Formula	Space group	System	Theory	Result	experiment
BaSrNH	R3m	-	r2SCAN, on the structure from r2SCAN+rVV10, of the electrons alone, at long wavelengths	refractive index from the r2SCAN meta-GGA 2.390; r²SCAN-calculated refractive index anisotropy Δn 0.165	-
tetragonal YbRu2As2	I4/mmm	wavelength: 633, thickness: 10	r2SCAN	minimum plasma energy over polarizations 3.11 eV; second-largest principal plasma energy ħω_p as a fraction of the largest 0.78; reflectance (633 nm) 49 %; plasmonic figure of merit −ε′/ε″ at 633 nm 0.00; L* 73; a* 3	-
Ga2TeSe4	I4/m	-	r2SCAN+rVV10	volumetric mass density 5.36 g/cm3; ΔE vs. competing phases -9 meV/atom; atomisation energy per atom 3.28 eV/atom	-
hexagonal Ni3TlIn2	P6/mmm	-	r2SCAN+rVV10	enthalpy of formation -0.1 eV/atom	-
cubic YPd2Ga	Fm-3m	-	r2SCAN	computed band gap Eg 0.0 eV	-
rhombohedral Zn8Al	R-3m	-	r2SCAN with the coupling to phonons	γ (r2SCAN) 6.61 mJ/(mol K²)	-
rhombohedral Nb2V3Ga	R-3m	-	r2SCAN	current spin polarization P (majority minus minority) 0.0 %; smallest principal plasma frequency 3.04 eV; largest principal value of the plasma frequency tensor 3.04 eV; resistivity–mean free path product 13.5 10⁻¹⁶ Ω m²; ρλ along the best axis 13.0 10⁻¹⁶ Ω m²; ρ × λ (worst-case axis) 14.6 10⁻¹⁶ Ω m²	-
β-Cu2HgI4	I-42m	-	r2SCAN with spin-orbit coupling	uniaxial spin fraction at the CB edge (r2SCAN) 50 %; conduction-band-edge spin splitting calculated with r²SCAN 4 meV; valence-band-edge spin splitting calculated with r²SCAN 2 meV; r²SCAN valence-band split-off gap Δso 0.430 eV; Rashba parameter at the conduction band minimum (r2SCAN) 0.28 eV Å	-
tetragonal BaRuPdSb2	I-4m2	without spin polarization	r2SCAN+rVV10	volumetric mass density 7.84 g/cm3; atomisation energy per atom 4.39 eV/atom; Fermi-level density of states 0.815 per eV per atom	-
monoclinic K2Pd(CN)4	P21/c	-	HSE06	total magnetic moment per atom 0.0 Bohr magnetons per atom	-
α-Al2O3	R-3c	-	HSE06	computed band gap Eg 8.1 eV	band gap = 9.0 eV (α (corundum), approximate value)
CaBeAl3	I4mm	-	r2SCAN	cell volume per atom 18 Å^3/atom	-
tetragonal CsNaH2	P4/nmm	-	r2SCAN+rVV10	computed band gap Eg 3.2 eV	-
hexagonal Cu5Al	P-62m	-	r2SCAN	volumetric mass density 8.06 g/cm3; ΔE vs. competing phases -1 meV/atom; atomisation energy per atom 3.98 eV/atom; Fermi-level density of states 0.27 per eV per atom	-
CaAg2As2	I4/mmm	-	r2SCAN	maximum zone-center phonon frequency without the nonanalytic correction 213 cm-1; lowest optical phonon frequency 37 cm-1; frequency ω for in-phase motion of calcium and its periodic copies 113 cm-1	-
orthorhombic SrCaZnBiAs	Pnma	-	HSE06	total magnetic moment per atom 0.0 Bohr magnetons per atom	-
LiNi3O4	C2/m	-	r2SCAN+U	maximum on-site magnetic moment 1.66 μB; magnetisation μ0M 0.17 T; magnetic energy difference ΔE = E_other − EFM (lowest-energy other order) -77 meV per magnetic atom	-
orthorhombic K2CuAs	Cmcm	-	r2SCAN	high-frequency dielectric constant ε∞ 5.99	-
monoclinic HBO2	Cc	-	r2SCAN+D4	cell volume per atom 7 Å^3/atom	HBO2 (P21/c): volume = 8.88 Å³/atom (diffraction)
orthorhombic HfPI	Pmmn	-	a calculation of effective masses (r2SCAN on HSE06+D3's structure, without spin-orbit coupling)	avg. mh* 0.22 m_e; electron DOS mass 1.35 m_e; lightest principal electron mass 0.39 m_e; electron effective mass in the heaviest direction 2.33 m_e; interband spacing to the next-higher band at the electron band edge 0.07 eV; valence-band DOS effective mass 0.24 m_e	-
rhombohedral CsBrO3	R3m	-	r2SCAN+rVV10	total magnetic moment per atom 0.0 Bohr magnetons per atom	-
orthorhombic Ac3Si3F2	Cmcm	-	r2SCAN+rVV10	enthalpy of formation -2.0 eV/atom	-
chalcopyrite AgGaTe2	-	-	HSE06	cell volume per atom 31 Å^3/atom	volume = 29.51 Å³/atom (diffraction)
hexagonal HgTaS2	P63/mmc	wavelength: 633, thickness: 200	PBEsol	CIE b* -10; C* (CIE L*C*h) 10; planar-surface αs 59 %; visible light transmittance of a film 200 nm thick 1 %; width of the spectral range with hyperbolic behavior 0.00 eV; reflectance contrast between polarisations at 633 nm 3 points	-
hexagonal Re2N	P63/mmc	-	r2SCAN	volumetric mass density 18.74 g/cm3; ΔE vs. competing phases 41 meV/atom; atomisation energy per atom 6.68 eV/atom; Fermi-level density of states 0.33 per eV per atom	-
monoclinic AlBr3	C2/m	window: 120 400	r2SCAN	position of the strongest Raman peak between 120 and 400 cm⁻¹ 184 cm-1; Raman efficiency of the most intense line between 120 and 400 cm⁻¹ 251.7 10⁻⁹ per cm and steradian; Raman efficiency summed over all non-longitudinal modes between 120 and 400 cm⁻¹ 265.3 10⁻⁹ per cm and steradian; Raman area ratio A_peak/A_total (strongest peak within 120–400 cm⁻¹ over full spectrum) 76 %; maximum zone-center phonon frequency without the nonanalytic correction 376 cm-1	-
InS	R-3m	-	r2SCAN	high-frequency dielectric constant ε∞ 11.09; frequency of the lowest Γ-point optical mode -32 cm-1; maximum zone-center phonon frequency with LO-TO splitting 268 cm-1; average transverse effective charge of indium 3.42 e; maximum refractive index n over all polarization directions 3.71	-
tetragonal ThCoBeGa2	I4mm	-	r2SCAN	enthalpy of formation -0.4 eV/atom	-
orthorhombic RbCl3	P212121	-	r2SCAN+rVV10	volumetric mass density 2.71 g/cm3; ΔE vs. competing phases 12 meV/atom; atomisation energy per atom 2.48 eV/atom	-
Li6InSb	P4/mmm	-	r2SCAN	total magnetic moment per atom 0.0 Bohr magnetons per atom	-
monoclinic AgAuS	C2/m	-	PBEsol	computed lowest direct bandgap 0.76 eV; computed energy gap including spin-orbit interaction 0.54 eV	-
AsI3	P63/mmc	-	r2SCAN+D4	volumetric mass density 4.15 g/cm3; ΔE vs. competing phases 218 meV/atom	AsI3 (hexagonal, R-3): density = 4.73 g/cm³ (298 K)